DFT results

According to r²SCAN, Cs2SrV4O12 (P4/mmm, tetragonal) (under uniaxial strain of -3% in the [001] direction) has a mean atomic volume of 18.4 A^3/atom. In the lab, unstrained Cs2SrV4O12 (P4/mmm) shows a volume of 18.41 Å³/atom (diffraction).
According to PBE, Rh2Ni7Cu19 (P4mm, tetragonal) has a mean atomic volume of 11.8 A^3/atom.
At the PBEsol level, Ga3Al3NAs5 (Pm) shows a mean atomic volume of 20.3 A^3/atom.
At the PBEsol level, ordered Sn0.5Ge0.25Si0.25O2 (Cmmm, orthorhombic) (under uniaxial strain of -0.75% in the [010] direction) shows a mean atomic volume of 10.3 A^3/atom.
According to PBEsol, CoNi2Ge6 (Immm, orthorhombic) has a mean atomic volume of 14.9 A^3/atom.
At the PET-OMat-S (machine-learned potential) level, Fe3Pt2Ni5 (C2/m) (+1.5% biaxial strain in the (001) plane) shows a mean atomic volume of 12.1 A^3/atom.
At the r²SCAN level, cassiterite (tin dioxide) (relaxed from the rutile structure) shows a mean atomic volume of 12.1 A^3/atom. Experiment gives it a volume of 11.92 Å³/atom (diffraction).
According to PBE+U, NiTi2O5 (Cmcm) has a mean atomic volume of 11.6 A^3/atom.
At the PBE+D3 level, Janus SnSSe (P3m1) (+0.8% biaxial strain in the (0001) plane) shows a mean atomic volume of 24.8 A^3/atom.
According to PBE, ZrWMo2N4 (P-3m1, trigonal) has a mean atomic volume of 10.7 A^3/atom.
At the rigid-ion Morse (force field) level, manganese chromite (F-43m, cubic) ((001) biaxial strain, ε = +1%) shows a mean atomic volume of 11.1 A^3/atom. Experimentally, unstrained MnCr2O4 (Fd-3m) has a volume of 10.72 Å³/atom (diffraction).
According to r²SCAN, L21 TiCo2Mn (remark: doubtful) has a mean atomic volume of 12.5 A^3/atom.
At the PBE+D3(BJ) level, platinum diantimonide (P-3m1, trigonal) shows a mean atomic volume of 23.1 A^3/atom. In experiments on PtSb2 (Pa-3), the volume is 22.28 Å³/atom (diffraction).
According to RPBE, In3AuP4 (Pmmm) has a mean atomic volume of 22.7 A^3/atom.
According to optB86b-vdW, rock-salt molybdenum monocarbide has a mean atomic volume of 10.3 A^3/atom.
At the r²SCAN level, YScAlN3 (Imm2) (+1.2% biaxial strain in the (001) plane) shows a mean atomic volume of 11.8 A^3/atom.
According to PET-OMat-S (machine-learned potential), LiSc (P4/nmm, tetragonal) (50% unlike-species pairs, P4/nmm ordering) has a mean atomic volume of 21.3 A^3/atom.
According to MACE-MPA-0 (machine-learned potential), Ta2NbV3N6 (P-6) (+3% biaxial strain in the (0001) plane) has a mean atomic volume of 10.9 A^3/atom.
At the PET-OMat-S (machine-learned potential) level, ordered In0.5Al0.5N (P3m1, trigonal) (under uniaxial strain of -1% in the [0001] direction) shows a mean atomic volume of 13.2 A^3/atom.
At the SevenNet-0+D3(BJ) (machine-learned potential) level, niobium pentoxide (I4/mmm, tetragonal) shows a mean atomic volume of 19.5 A^3/atom. When Nb2O5 (C2/c) is measured, the volume is 11.91 Å³/atom (diffraction).
At the PET-OMat-S (machine-learned potential) level, Ti3Ge (Pm-3n) shows a mean atomic volume of 16.1 A^3/atom.
At the MACE-MPA-0 (machine-learned potential) level, Li2NbBiO6 (R3, rhombohedral) ((0001) biaxial strain, ε = +3%) shows a mean atomic volume of 13.0 A^3/atom.
At the MACE-MPA-0 (machine-learned potential) level, Y2HfTiO7 (C2/m) (C2/m order with 100% unlike pairs) shows a mean atomic volume of 15.9 A^3/atom.
According to PBEsol, CoNiAl2 (P2/m, monoclinic) ((010) biaxial strain, ε = +1.5%) has a mean atomic volume of 12.3 A^3/atom.
According to MACE-MPA-0 (machine-learned potential), MgSnS2 (P4/mmm) has a mean atomic volume of 21.9 A^3/atom.
According to SevenNet-l3i5 (machine-learned potential), ordered Ga1.5Al0.5O3 (R3, rhombohedral) (under uniaxial strain of +2.4% in the [11-20] direction) has a mean atomic volume of 9.8 A^3/atom.
At the PBEsol level, ordered Zr0.5Ti0.5Si (Pmmm, orthorhombic) (pressurized to 8 GPa) shows a mean atomic volume of 15.0 A^3/atom.
According to MACE-MPA-0 (machine-learned potential), YCo3AlSi (P-6m2, hexagonal) has a mean atomic volume of 14.1 A^3/atom.
At the PBEsol level, Zr2Nb3C2N3 (R3m) (+2% biaxial strain in the (11-20) plane) shows a mean atomic volume of 11.6 A^3/atom.
At the MACE-MPA-0 (machine-learned potential) level, PbFe2TiO6 (R3, rhombohedral) shows a mean atomic volume of 12.1 A^3/atom.
According to PBE, Mn21B6Pb2 (Fm-3m, cubic) has a mean atomic volume of 10.7 A^3/atom.
According to SevenNet-0 (machine-learned potential), AlIn3O6 (R-3) (R3 order with 12% unlike pairs) has a mean atomic volume of 12.1 A^3/atom.